Calculated properties

Within DFT (r2SCAN), tetragonal cadmium oxyorthosilicate (Cd₃SiO₅) in P4/nmm, No. 129 is found to have a net moment of 0.00 μB/atom. Within DFT (r2SCAN), monoclinic NiV₂S₄ in C2/m, No. 12 is found to have a largest atomic moment of 1.57 μB, a magnetisation of 0.21 T, a size of the spin polarisation at Fermi level of 100 % and a lead of parallel spins over the best other order of -61 meV per magnetic atom. Within r2SCAN+rVV10, LiMgI3 in C2/m is found to have a density of 4.33 g/cm³ and a cohesive energy of 2.80 eV/atom. CsLaRu4As4 in P4/mmm was studied in DFT (PBE), where its volume equals 22.3 Å³/atom. ZnTe doped to 10^17.75 cm⁻³ with phosphorus and grown at 1000 °C with the anion chemical potential a fraction 0.5 of the way from the anion-poor to the anion-rich limit was studied in HSE (33% exact exchange) defect energies in mass action (remark: in holes, at the solubility limit), where its log10 of the doping limit per cm³ equals 19.28. LuAlCO in R-3m was studied in DFT (r2SCAN), where its volume equals 12.7 Å³/atom. orthorhombic Ba₂CeO₄ in Pbam, No. 55 was studied in DFT (r2SCAN), where its density equals 6.12 g/cm³, its energy above competing phases equals -11 meV/atom and its cohesive energy equals 6.02 eV/atom. the Pt/Re/Ru(0001) surface (T = 220 °C) was studied in our DFT code (PBE), where its d-band centre equals -3.02 eV, its lowest exchange energy with the second layer equals 1.09 eV, its CO adsorption energy equals -1.16 eV, its M-CO stretch of atop CO equals 443 cm⁻¹ and its C-O stretch of atop CO equals 2062 cm⁻¹. Σ5(310) V GB with two segregated C atoms was studied in DFT (PBE), where its boundary energy equals -0.601 J/m², its segregation energy equals -1.56 eV per solute, its embrittling potency equals -1.11 eV per solute and its segregation energy of the least bound solute equals -1.60 eV. Within DFT (r2SCAN), orthorhombic TlY₂F₇ in Cmmm, No. 65 is found to have a density of 4.97 g/cm³, an energy above competing phases of 37 meV/atom and a cohesive energy of 5.59 eV/atom. the (001) orthorhombic Cs₂Pt₃Ge₄ surface in Ibam, No. 72 was studied in r2SCAN+rVV10, where its work function equals 1.15 eV. tetragonal Pd₅Pb₂Sb in I4/mcm, No. 140 was studied in a learned potential, on a structure that the potential relaxed and DFT didn't, where its volume by a learned potential, on a structure that it relaxed and DFT didn't equals 18.18 Å³ per atom, its formation energy by a learned potential, on a structure that it relaxed and DFT didn't equals -0.249 eV per atom and its energy above rivals by a learned potential, on a structure that it relaxed and DFT didn't equals 167 meV per atom. Within our DFT code (r2SCAN), +2%-strained (111)-oriented diamond with fluorine surface termination is found to have an ionisation potential of 7.99 eV and an electron affinity of 3.74 eV. orthorhombic CuBS₂ in Pna2₁, No. 33 was studied in hybrid DFT (HSE06), where its computed least direct gap equals 3.50 eV. In the lab, CuBS2 (I-42d) shows an optical gap of 3.61 eV (at an unstated temperature, by diffuse reflectance, on a powder). Within VASP (PBEsol with hybrid band edges), WSe₂ doped to 10^20.3 cm⁻³ with niobium and grown at 480 °C with the anion chemical potential a fraction 0.7 of the way from the anion-poor to the anion-rich limit (remark: an upper limit) is found to have a log10 of the compensating charge per cm³ of 12. the Ca/2-layer AlP/GaP(110) stack was studied in DFT (PBEsol), where its log10 of the density of mid-gap states equals 13.33 per eV and cm² and its work of separation equals 2.46 J/m².